First-principles data

## InAlAsBi [R3m, no. 160]
LDA results
atomic volume: 29.1 Å^3/atom

## Ga3AlAs4 [Cm]
GFN1-xTB (tight binding) results
atomic volume: 23.4 Å^3/atom

## Al2PAs [R3m, no. 160]
SevenNet-l3i5 (machine-learned potential) results
atomic volume: 22.0 Å^3/atom

## YNi2Si2 [I4/mmm, no. 139]
PBEsol results
atomic volume: 14.6 Å^3/atom
measured: volume = 14.97 Å³/atom (diffraction)

## FeO [Fm-3m, no. 225], -2% (001) biaxial strain
LDA results
atomic volume: 9.0 Å^3/atom
measured: unstrained FeO (Fm-3m): volume = 10.12 Å³/atom (298 K, diffraction)

## InBiS [P3m1]
PET-OMAD-S (machine-learned potential) results
atomic volume: 25.0 Å^3/atom

## SrH4O3 [Pmc21, no. 26], -0.8% (100) biaxial strain
PET-OMat-S+D3(BJ) (machine-learned potential) results
atomic volume: 9.3 Å^3/atom

## ZrTaSiGe [Pmmm, no. 47], P = 4 GPa
PET-MAD-S 1.6 (machine-learned potential) results
atomic volume: 16.9 Å^3/atom

## 2H-WTe2 [P63/mmc, no. 194]
rev-vdW-DF2 results
atomic volume: 25.5 Å^3/atom

## In3Ga5Sb8 [Pm, no. 6]
PBE results
atomic volume: 32.4 Å^3/atom

## vacancy-ordered double perovskite Cs2SnCl6, -3% (001) biaxial strain
CHGNet 0.3.0 (machine-learned potential) results
atomic volume: 34.0 Å^3/atom
measured: unstrained Cs2SnCl6 (Fm-3m): volume = 30.77 Å³/atom (diffraction)

## Se [P3121, no. 152], under uniaxial strain of +2% in the [11-20] direction
PBE+D3(BJ) results
atomic volume: 24.7 Å^3/atom
measured: unstrained Se (P3121): volume = 26.10 Å³/atom (diffraction)

## Zn2SiO4 [I-42d, no. 122]
MACE-MPA-0+D3(BJ) (machine-learned potential) results
atomic volume: 11.6 Å^3/atom
measured: Zn2SiO4 (R-3): volume = 12.46 Å³/atom (diffraction)

## Cd2HgZnTe4 [P3m1, no. 156], P3m1-type order, 20% pairs of dissimilar atoms
r2SCAN results
atomic volume: 33.7 Å^3/atom

## Sn5Si3 [P-43m, no. 215]
GFN1-xTB (tight binding) results
atomic volume: 28.9 Å^3/atom

## pyrite-type CdS2, under uniaxial strain of +1% in the [111] direction
optB88-vdW results
atomic volume: 22.0 Å^3/atom